DFT results

DFT (PBEsol) predicts that Si2N2O (Cmc21) (at 8 GPa) has an electron effective mass of 0.46 electron masses.

SevenNet-l3i5 (machine-learned potential) gives alpha-germanium telluride (-2% uniaxial strain along [1-100]) a volume of 28.3 Å³ per atom. In experiments on unstrained GeTe (Fm-3m), the volume is 27.27 Å³/atom (diffraction).

DFT (PBEsol) predicts that rutile SnO2 (P42/mnm) (-0.75% biaxial strain in the (001) plane) has a calculated smallest direct gap of 0.904 eV. Experiment gives unstrained SnO2 (rutile, P42/mnm) a band gap of 3.8 eV (powder, UV-vis-NIR diffuse reflectance).

PBEsol on HSE06 bands + spin-orbit coupling predicts that GaBP2 (P-4m2) (remark: doubtful) has an electron mobility at 300 K (in the basal plane) of 889.4 cm²/(V s), an electron mobility at 300 K (in the strained plane, on average) of 889.4 cm²/(V s), a hole mobility at 300 K (along c) of 731.9 cm²/(V s) and a hole mobility at 300 K (normal to the strained plane) of 731.9 cm²/(V s).